Simulation summary

compound & space group & experimental value & functional & volume per atom [A^3/atom] \\
\hline
MgMoO4 & P21/c, #14 & MgMoO4 (C2/m): volume = 13.23 Å³/atom (293 K, diffraction) & r2SCANh+SOC & 26.5 \\